DFT results

rVV10 gives Ca3Sb2S4Te2 (R-3m) a volume of 26.9 Å³/atom.

r²SCAN predicts that Cu3Zr (P6_3/mmc) has a volume of 14.5 Å³/atom.

r²SCAN gives ZnZr6Sn (P-6m2) a volume of 21.5 Å³/atom.

SevenNet-l3i5+D3(BJ) (machine-learned potential) predicts that Sc4Se3SCl4 (Fmm2) (ε_biax = +2% in the (001) plane) has a volume of 24.4 Å³/atom.

r²SCAN+D3(BJ) predicts that Hf2S4Br3Cl (P1) has a volume of 25.4 Å³/atom.

DFT-LDA gives K2CsSbO4 (I-42m) (at p = 5 GPa) a volume of 18.3 Å³/atom.

GGA-PBEsol gives AgCNS (R3m) a volume of 21.7 Å³/atom. Experimentally, AgCNS (C2/c) has a volume of 18.00 Å³/atom (293 K, diffraction).

PET-OMat-S (machine-learned potential) gives Cu4BaAs2 (R-3m) a volume of 18.2 Å³/atom. In the lab, Cu4BaAs2 (R-3m) shows a volume of 18.09 Å³/atom (diffraction).

r²SCAN gives ordered SrS0.5Se0.5 (P4/mmm) (ε_biax = -2.25% in the (110) plane) a volume of 28.2 Å³/atom.

HISS+SOC gives SnPdTe (F-43m) a volume of 24.5 Å³/atom.

MACE-MPA-0 (machine-learned potential) predicts that InBa2O3Cl (P4/nmm) has a volume of 20.4 Å³/atom.

GGA-PBEsol predicts that Ga2Se2Te (I4_1md) has a volume of 28.3 Å³/atom. In experiments on it, the volume is 28.26 Å³/atom (diffraction).